Simulation summary

Task: estimate the HSE06@PBE result for beta-SrCN2 (R-3m) (-1.6% biaxial strain in the (0001) plane).
Answer: computed VBM–CBM gap 4.54 eV

Task: estimate the DFT (PBEsol) result for CuWAl6 (P4/mmm) (cell parameters taken from TiWAl6).
Answer: computed VBM–CBM gap 0.00 eV

Task: estimate the HSE06+D3(BJ) result for ordered SrTe0.25S0.75 (Pm-3m).
Answer: computed VBM–CBM gap 3.01 eV

Task: estimate the DFT (PBEsol) result for hexagonal close-packed yttrium (under an applied pressure of 4 GPa).
Answer: computed VBM–CBM gap 0.00 eV
Experimentally, Y (α, P63/mmc) at ambient pressure has a band gap of 0 eV (a metal, no gap).

Q: What does r2SCAN meta-GGA give for TiHfCAs (P3m1)?
A: The computed VBM–CBM gap is 0.00 eV.

Q: What does HSE06@PBE give for SrMg2As2 (P-3m1) (cell parameters taken from SrCd2As2)?
A: The computed VBM–CBM gap is 1.93 eV.

Task: estimate the HSE06@PBE result for Ge2Si (I41/amd) ((001) biaxial strain, ε = +1%) (remark: doubtful: a single step from semilocal orbitals may not be sound here).
Answer: computed VBM–CBM gap 0.80 eV

Task: estimate the r2SCANh result for delafossite copper(I) gallium oxide (R-3m).
Answer: computed VBM–CBM gap 2.12 eV
In the lab, it shows a band gap of 2.55 eV (powder, optical absorption).

Task: estimate the r2SCAN meta-GGA result for zinc orthosilicate (Zn2SiO4) (Fd-3m).
Answer: computed VBM–CBM gap 3.32 eV
Measurements on Zn2SiO4 (willemite, R-3) find a band gap of 5.4 eV.

Q: What does GW (G0W0@PBEsol) give for zincblende beryllium telluride (+0.5% uniaxial deformation along [111])?
A: The computed VBM–CBM gap is 2.68 eV.
Measurements on unstrained BeTe (F-43m) find a band gap of 2.8 eV (indirect).

Task: estimate the PBEsol+D3(BJ) result for B3 zinc monoxide.
Answer: computed VBM–CBM gap 0.48 eV
When ZnO (F-43m) is measured, the band gap is 3.27 eV (zinc blende).

Task: estimate the r2SCAN meta-GGA result for AlB2-type tantalum diboride (P6/mmm) (-2.4% uniaxial deformation along [11-20]).
Answer: computed VBM–CBM gap 0.00 eV
In the lab, unstrained TaB2 (P6/mmm) shows a band gap of 0 eV (metallic, no gap).

Q: What does PBE+D3(BJ) give for cadmium dichloride (CdCl2) (R-3m) (+1.6% uniaxial deformation along [11-20])?
A: The computed VBM–CBM gap is 3.38 eV.
Measurements on unstrained CdCl2 (R-3m) find a band gap of 6.4 eV (single crystal, near-normal-incidence reflectance).

Task: estimate the GLLB-SC result for ordered ZnS0.5Te0.5 (P3m1) (ε_biax = -3% in the (0001) plane, all other strains zero).
Answer: computed VBM–CBM gap 0.80 eV
Experimentally, unstrained ZnS0.5Te0.5 (alloy) has a band gap of 2.36 eV.

Q: What does DFT-LDA give for LaZn (Pm-3m) (under an applied pressure of 2 GPa)?
A: The computed VBM–CBM gap is 0.00 eV.
Experiment gives LaZn (B2, Pm-3m) at ambient pressure a band gap of 0 eV (a metal, no gap).

Task: estimate the WC result for Li2O (Fm-3m) (at 8 GPa).
Answer: computed VBM–CBM gap 5.05 eV
Experiment gives Li2O (Fm-3m) at ambient pressure a band gap of 8.0 eV (single crystal).